According to PET-OMat-S (machine-learned potential), BeCu$_2$GeTe$_4$ (#82) has a mean atomic volume of 26.2 Å³/atom.
According to rigid-ion Morse (force field), Sr2ZnO3 (Pnma) (-1% biaxial strain in the (100) plane) has a mean atomic volume of 14.6 Å³/atom.
At the LDA level, Ag$_2$HfCl$_6$ (#162) shows a c$_{11}$ of 51.78 GPa, a c$_{12}$ of 33.85 GPa, a c$_{13}$ of 19.70 GPa, a c$_{33}$ of 47.27 GPa and a c$_{44}$ of 4.12 GPa.
At the vdW-DF-cx level, ZrIrCoAl (F-43m) (+2.4% biaxial strain in the (001) plane) shows a density of states within about 0.2 eV of the Fermi energy of 0.447 states/eV per atom, an average Fermi velocity of 3.273 10⁵ m/s, a spin polarization near E$_F$ of 38.81 %, a largest local magnetic moment (spin contribution) of 0.938 μB, a total energy per atom referenced to zero strain of 13.15 meV per atom and an average in-plane stress (σ$_{xx}$ + σ$_{yy}$)/2 (tensile > 0) of 5.910 GPa.
According to r²SCAN, MnFeB$_2$ (#38) (+4.5% biaxial strain in (001), no Poisson relaxation) has a lowest optical phonon frequency at Γ (imaginary shown as negative) of 174.9 cm⁻¹.
According to r2SCAN+D3(BJ), Ga$_2$SiSe (#122) has a hole effective mass (harmonic mean over directions) of 0.206 m₀.
According to HSE06, LaFe$_2$Ge$_2$ (#139) has a mean atomic volume of 17.0 Å³/atom.
According to HSE06+D3, Li$_2$HfI$_6$ (#148) has a theoretical smallest direct gap of 3.157 eV.
According to r²SCAN, Ba$_3$MoO$_6$ (#12) has a mean atomic volume of 16.9 Å³/atom.
According to GGA-PBEsol, Sc$_2$GaN$_3$ (#71) (-1.2% biaxial strain parallel to (001)) has a theoretical smallest direct gap of 1.531 eV.
At the MACE-MPA-0 (machine-learned potential) level, TiHf$_2$Nb$_3$C$_3$ (#146) (remark: doubtful: the cell is unstable against strain in DFT) shows a c$_{44}$ of 37.79 GPa, a polycrystalline Poisson's ratio ν (Hill average) of 0.306, a longitudinal wave velocity of the polycrystalline aggregate of 5.111 km/s, a transverse sound velocity v$_t$ of the polycrystalline aggregate of 2.702 km/s and a Θ$_D$ (elastic) of 366.8 K.
At the r²SCAN level, Ga$_3$B$_4$P$_7$ (#119) (external pressure of 3 GPa) (remark: without LO-TO splitting) shows a highest-frequency Γ mode without LO–TO splitting of 734 cm⁻¹.
According to HSE06, AlSiTe$_3$ (#12) has a theoretical E$_g$ of 1.71 eV.
According to r2SCANh+SOC, Mg5Se4Te (R3m) has a theoretical smallest direct gap of 2.385 eV.
According to MACE-MPA-0 (machine-learned potential), AlAs3BIn (P3m1) (remark: without LO-TO splitting) has a highest-frequency Γ mode without LO–TO splitting of 446 cm⁻¹.
At the HSE06 level, WAlO$_4$ (#65) (+2% biaxial strain in (001), no Poisson relaxation) shows a theoretical E$_g$ of 0.00 eV.
At the LDA level, CuGa3P2Se2 (P-4m2) shows an electron effective mass of 0.06 m₀.
At the r²SCAN level, AgZn$_2$Ga (#160) shows a mean atomic volume of 15.8 Å³/atom.
At the PET-OMAD-S (machine-learned potential) level, InHCl (I4/mmm) (at 4 GPa) shows a mean atomic volume of 18.7 Å³/atom.
At the GGA-PBEsol level, ordered ZnSiP$_{0.5}$As$_{1.5}$ (#5) (+2% biaxial strain parallel to (001)) shows a lowest optical phonon frequency at Γ (imaginary shown as negative) of 80.26 cm⁻¹.
According to PET-OMAD-S+D3(BJ) (machine-learned potential), B$_4$P$_2$AsSb (#38) has a Θ$_D$ (elastic) of 653.5 K.
Experiment gives IrSi (Pnma) a formation enthalpy of -128.8 kJ/mol, or -0.6675 eV/atom (powder, high-temperature direct synthesis calorimetry). According to MS-B86bl, MnP-type IrSi (remark: doubtful: it includes the strain energy of another functional's geometry) has an E$_f$ of -0.63 eV per atom.
At the r2SCAN+D3(BJ) level, NS (#14) (external pressure of 1.5 GPa) (remark: doubtful: a label or description may not fit the structure that was computed) shows a lowest optical phonon frequency at Γ (imaginary shown as negative) of 103.9 cm⁻¹.
At the optB86b-vdW level, Mg$_2$InN (#166) shows a density of states within about 0.2 eV of the Fermi energy of 0.264 states/eV per atom and an average Fermi velocity of 5.780 10⁵ m/s.
At the rev-vdW-DF2 level, Li$_2$BiSbSe$_4$ (#10) shows an E$_f$ of -0.70 eV per atom.
At the r²SCAN level, ordered Mg$_{0.25}$Cd$_{0.25}$Zn$_{0.5}$Te (#8) shows a ρ of 5.136 g cm⁻³, an average nearest-neighbour interatomic distance of 2.691 angstrom, an a-axis length of 14.77 angstrom, a b of 4.448 angstrom, a lattice parameter c of 7.769 angstrom and a β (conventional cell) of 99.76 °.
According to vdW-DF3-opt1, Ta$_3$ZrW$_2$ (#123) has a mean atomic volume of 17.7 Å³/atom.
In experiments on unstrained Cu2CdSiS4 (Pmn21), the band gap is 2.52 eV (powder, UV/Vis/NIR diffuse reflectance). According to GW (G0W0@r2SCAN), wurtzite-stannite Cu$_2$CdSiS$_4$ (+0.75% axial strain in the [010] direction) (remark: doubtful: the differences between the cells may be largely numerical noise or rounding) has a theoretical E$_g$ of 1.91 eV.
As measured, unstrained CdS (wurtzite, P63mc) has a band gap of 2.42 eV (at Γ). At the HSE06 level, CdS (R3m) (+2.25% biaxial strain in the (0001) plane, other dimensions held) shows a theoretical smallest direct gap of 2.029 eV, a total energy per atom referenced to zero strain of 10.46 meV per atom and an average in-plane stress (σ$_{xx}$ + σ$_{yy}$)/2 (tensile > 0) of 2.791 GPa.
At the M06-2X level, Ba3TiSe5 (I4/mcm) shows a theoretical E$_g$ of 3.86 eV.
Measurements on unstrained Pb3O4 (minium) find a refractive index of 2.42 (at 589 nm, single listed value). According to GGA-PBEsol, Pb$_3$O$_4$ (#55) (-1.5% biaxial strain parallel to (100)) has a lowest optical phonon frequency at Γ (imaginary shown as negative) of 29.62 cm⁻¹, a relative permittivity ε$_r$ (electronic contribution, averaged over directions) of 6.941 and a long-wavelength index of refraction (isotropic average) of 2.635.
According to N12, ordered Cs$_{0.25}$Rb$_{0.5}$K$_{0.25}$H (#123) (-1.5% biaxial strain parallel to (001)) has a total energy per atom referenced to zero strain of 1.409 meV per atom and an average in-plane stress (σ$_{xx}$ + σ$_{yy}$)/2 (tensile > 0) of -0.444 GPa.